Calculated properties

[OFR2] Co2MnGe in Fm-3m: cell parameter a = 5.659 Å [expt.: a = 5.749 Å]
[r2SCAN0] Cs2W3O9(TeO3) in P63: ε∞ = 3.68
[DD-RSH-CAM with spin-orbit coupling] Zn2Mo3O8 in P63mc, on the r2SCAN+U structure: calculated bandgap energy = 3.41 eV [expt.: band gap 1.75 eV (polar hexagonal A2Mo3O8 (kamiokite type), single crystal, optical transmittance)]
[rVV10] ZnCr2O4 in Fd-3m (remark: in its own antiferromagnetic order): net magnetic moment μ = 0.00 μB/atom
[B3LYP] Sr2YbNbO6 in P21/c: E_form = -3.30 eV/atom
[revPBE] sodium (Na) in Im-3m: G_iso = 2.57 GPa, Young's modulus (isotropic average) = 6.88 GPa, Poisson's ratio of a randomly oriented polycrystal = 0.337, C11 = 7.9 GPa, C12 = 6.6 GPa, C13 = 6.6 GPa [expt.: shear modulus 2.53 GPa, Young's modulus 6.8 GPa (bcc), Poisson's ratio 0.34 (bcc, 298 K, annealed), C11 7.3 GPa (300 K), C12 6.3 GPa (cubic, single crystal, 298 K, adiabatic)]
[BLYP] BaSm2CuO5 in Pnma: total (electronic + ionic) dielectric constant = 27.8 [expt.: static permittivity 16.5 (at 9.9 GHz)]
[MS2] rock-salt barium oxide: C33 = 128 GPa, C44 = 35.2 GPa, C66 = 35.2 GPa [expt.: C44 35.5 GPa (single crystal, 293 K, ultrasonic)]
[r2SCAN+D4] LaTi2Al20 in Fd-3m: E_form = -0.25 eV/atom
[vdW-DF-cx] C15 ZrMo2: volume per atom = 17.9 Å³/atom [expt.: volume 18.36 Å³/atom (diffraction)]
[RPBE] BaTi5O11 in P21/c: total (electronic + ionic) dielectric constant = 75.6 [expt.: static permittivity 42 (ceramic, microwave frequency, sintered at 1120 C)]
[BLYP] spinel cobalt chromite in Fd-3m: E_form = -1.82 eV/atom [expt.: formation enthalpy -1437.5 kJ/mol (298.15 K)]
[B3LYP] PdTe2 in P-3m1: volume per atom = 27.9 Å³/atom [expt.: volume 23.90 Å³/atom (113 K, diffraction)]
[B3LYP] barium hexaboride (BaB6) in Pm-3m: calculated bandgap energy = 1.03 eV
[RPBE] yttrium tetraboride (YB4) in P4/mbm: E_form = -0.58 eV/atom [expt.: formation enthalpy -261.7 kJ/mol, or -0.5425 eV/atom (UB4 type, 298 K, reaction calorimetry with Pt)]
[PBE+D3] cesium carbonate (Cs2CO3) in P21/c: volume per atom = 21.5 Å³/atom [expt.: volume 21.21 Å³/atom (diffraction)]
[revPBE+D3] silver orthovanadate (Ag3VO4) in C2/c: volume per atom = 14.3 Å³/atom [expt.: volume 14.55 Å³/atom (153 K, diffraction)]
[r2SCANh] zirconium triiodide (ZrI3) in Pmmn: calculated bandgap energy = 1.07 eV
[BLYP] vanadium aluminum carbide MAX phase in P63/mmc (remark: the same as without the splitting, since it is a metal in BLYP): highest Γ-point phonon frequency including LO-TO splitting = 651 cm⁻¹
[BLYP] perovskite gadolinium manganite: spin magnetic moment μS on the gadolinium atom = 6.80 μB, spin magnetic moment μS on the manganese atom = 3.03 μB
[optB88-vdW] Ba2NiWO6 in Fm-3m: E_form = -2.60 eV/atom
[r2SCAN+D4] C14 TiCr2 in P63/mmc: bulk modulus B = 214 GPa [expt.: bulk modulus 159 GPa (C14)]
[RPBE] B2 TiFe: net magnetic moment μ = 0.00 μB/atom
[AM05] hcp holmium in P63/mmc: bulk modulus B = 43 GPa [expt.: bulk modulus 39.7 GPa (298 K)]